Calculated properties

AlLa2Y in P4mm by HSE06 (remark: doubtful: it includes the strain energy of another functional's geometry) => ΔE_f -0.2 eV per atom
LaCuO3 in R-3c by HSEsol => mean atomic volume 11 Å³ per atom [experimental value: volume = 11.54 Å³/atom (diffraction)]
Ca₄BiTe₂Br in I4/mmm, pressure: 1 GPa by HSE06 => calculated band gap 1.7 eV
In₂Ga₂SbAs₃ in R3m by PET-OMat-S (machine-learned potential) (remark: without LO-TO splitting) => ω_max(Γ) 240 cm-1